Simulation summary

[HSE06 with 10% exact exchange] Cd1 Cs1 Se3 Y1 in #63, share: 10: HSE06 band gap with 10% exact exchange = 2.53 eV; vs experiment: optical gap = 2.54 eV (for light along the 11.1 Å axis, at an unstated temperature, by optical absorption, on a single crystal)
[HSE06 with 10% exact exchange] half-Heusler HfRhSb in #216, share: 10: HSE06 band gap with 10% exact exchange = 1.27 eV